1. orthorhombic GeSi₁₁C₁₂ in #26: r2SCAN+rVV10 shear modulus 197 GPa, Young's modulus 459 GPa
2. monoclinic Zn₂Al₂Se₅ in #4: hybrid DFT (HSE06) theoretical band gap 3.10 eV
3. Sc2AsP in P4/nmm, (001) surface: DFT (r2SCAN) surface energy 0.70 J/m2
4. orthorhombic Si₅O₄N₄ in #31: DFT (r2SCAN) density 2.50 g/cm³, energy above competing phases 42 meV/atom, cohesive energy 6.21 eV/atom
5. triclinic Mg₄Sn₅O₁₄ in #2: DFT (r2SCAN) shear modulus 78 GPa, Young's modulus 199 GPa
6. trigonal TiNb₂Se₆ in #164: r2SCAN+rVV10 (remark: the magnetic order is undecided) magnetic moment 0.19 μB/atom
7. monoclinic ScZrTe₄ in #10: DFT (r2SCAN) magnetic moment 0.00 μB/atom
8. monoclinic RbReO₃S in #14: hybrid DFT (HSE06) theoretical least direct gap 3.87 eV, theoretical band gap with spin-orbit coupling 3.84 eV
9. beta-copper gallium oxide: DD-r2SCANH with spin-orbit coupling theoretical band gap 1.81 eV [observed: band gap 1.47 eV (powder, diffuse reflectance absorption edge)]
10. rhombohedral LaBO₃ (lanthanum borate) in #167: DFT (r2SCAN) formation energy -3.28 eV/atom
11. orthorhombic Cs₂P₂S₆ in #71: DFT (r2SCAN) volume 31.6 Å³/atom
12. Mn2Os3Si in I4/mmm, (001) surface: DFT (r2SCAN) surface energy 3.06 J/m2
13. trigonal Y₄ZrN₄F₂ in #164: r2SCAN+rVV10 bulk modulus 135 GPa
14. orthorhombic HfMoO₅ in #62: DFT (r2SCAN) mean surface energy of the equilibrium shape 0.53 J/m², share of the equilibrium shape on its main form of face 56 %, flatness of the equilibrium shape 1.08, elongation of the equilibrium shape 1.3, sphericity of the equilibrium shape 0.84, formation energy of a 5 nm particle -2.658 eV per atom
15. monoclinic ZnB₂O₄ (zinc metaborate) in #7: r2SCAN+rVV10 bulk modulus 190 GPa
16. orthorhombic Ga₂S₃ (gallium(III) sulfide) in #36: r2SCAN+rVV10 shear modulus 27 GPa, Young's modulus 65 GPa